Calculated properties

| Compound | Space group | Case | Theory | Remark | Result | expt. |
|---|---|---|---|---|---|---|
| cubic BaLa2Se4 | Fd-3m, No. 227 | - | PET-MAD-S 1.6 (machine-learned potential) | - | lowest zone-center optical phonon frequency (negative if imaginary) 38.31 cm-1 | - |
| rhombohedral ordered HgSe0.75Te0.25 | R3m, No. 160 | - | PBEsol | - | atomic volume 30 Å³/atom | - |
| tetragonal Co4Cu5 | I4/mmm, No. 139 | - | MACE-MPA-0 (machine-learned potential) | - | G_VRH 66.82 GPa; modulus of elasticity (Hill average) 175.0 GPa; elastic stiffness c11 263.4 GPa; elastic stiffness c12 69.10 GPa; elastic stiffness c13 127.9 GPa; elastic stiffness c33 202.0 GPa | - |
| CaCd2ZnTe4 | R3m | - | PBEsol | without LO-TO splitting | top zone-centre optical mode 223 cm-1 | - |
| tetragonal MgIn2GeN4 | I-42m, No. 121 | keeping the MgIn2SnN4 lattice | HSE12 | - | theoretical E_gap 1.9 eV | - |
| monoclinic Ba2LaTaO6 | C2/m, No. 12 | - | HSE06 | - | theoretical E_gap 5.1 eV | - |
| rhombohedral germanium selenide | R-3m, No. 166 | - | r2SCAN+rVV10 | - | atomic volume 24 Å³/atom | GeSe (Pnma): volume = 22.91 Å³/atom (diffraction) |
| CaGa2O4 | P21/m | - | PBEsol | - | ε_s 14 | CaGa2O4 (phase not stated): static permittivity = 10.6 (ceramic, at microwave frequency, sintered at 1275 C) |
| orthorhombic MnFe2Al3 | Cmmm, No. 65 | - | PBEsol+DMFT | - | largest paramagnetic-state d-shell local moment at long times 2.653 Bohr magnetons; largest instantaneous d-shell magnetic moment 3.008 Bohr magnetons | - |
| hexagonal lanthanum oxide | P-3m1, No. 164 | - | r²SCAN | - | lowest zone-center optical phonon frequency (negative if imaginary) 102.2 cm-1; average lattice thermal conductivity at 300 K 4.082 W/m·K; basal-plane (⊥ c) lattice thermal conductivity at T = 300 K 4.156 W/m·K; c-axis component of the lattice thermal conductivity tensor at 300 K 3.936 W/m·K; average lattice thermal conductivity of the isotopically pure crystal at 300 K 4.083 W/m·K | - |
| monoclinic ordered Rb0.5K0.5AsF4 | C2, No. 5 | - | M11-L | - | effective mass of electrons 1.72 m0 | - |
| rhombohedral RbBiSTe | R3m, No. 160 | - | r²SCAN | - | lowest zone-center optical phonon frequency (negative if imaginary) 47.26 cm-1; direction-averaged optical dielectric constant 8.533; direction-averaged n(0) 2.921 | - |
| AgZnPO4 | I-4 | - | PBEsol | - | atomic volume 14 Å³/atom | AgZnPO4 (P21/c): volume = 14.08 Å³/atom (296 K, diffraction) |
| Ca2AuNi2 | Immm | on the lattice of Ca2RhNi2 | r²SCAN | - | density of states within about 0.2 eV of the Fermi energy 0.530 states/eV per atom; isotropically averaged Drude plasma energy 3.898 eV; mean ρ_0 × λ over crystal directions 16.04 10⁻¹⁶ Ω m² | - |
| orthorhombic Cs3VO2S2 | Imm2, No. 44 | - | PBEsol | without LO-TO splitting | top zone-centre optical mode 857 cm-1 | - |
| trigonal In2PBi | P3m1, No. 156 | - | r2SCAN+SOC | - | atomic volume 32 Å³/atom | - |
| cubic CaAg2In | Fm-3m, No. 225 | keeping the YAg2In lattice | LDA | - | density of states within about 0.2 eV of the Fermi energy 0.424 states/eV per atom | - |
| tetragonal Ti4Mn | I4/m, No. 87 | - | SevenNet-l3i5 (machine-learned potential) | - | bulk elastic modulus 120 GPa | - |
| rhombohedral cesium hexafluorobromate | R-3m, No. 166 | - | SG4 | - | lowest zone-center optical phonon frequency (negative if imaginary) 14.48 cm-1 | - |
| Zn5S2Se2Te | Imm2 | - | r²SCAN | - | lowest zone-center optical phonon frequency (negative if imaginary) 49.73 cm-1; average lattice thermal conductivity at 300 K 10.97 W/m·K; average lattice thermal conductivity of the isotopically pure crystal at 300 K 11.39 W/m·K | - |
| SrCa3Ag6In2 | R3m | - | r2SCAN+SOC | - | atomic volume 23 Å³/atom | - |
| hexagonal Ni2GeSb | P-6m2, No. 187 | - | PBEsol | - | heat of formation -0.3 eV/atom | - |
| tetragonal HfPdIn2 | P4/mmm, No. 123 | - | rev-vdW-DF2 | - | heat of formation -0.4 eV/atom | - |
| HfTi2Ag3 | P4/mmm | on the lattice of HfTi2Zn3 | r²SCAN | - | theoretical E_gap 0.0 eV | - |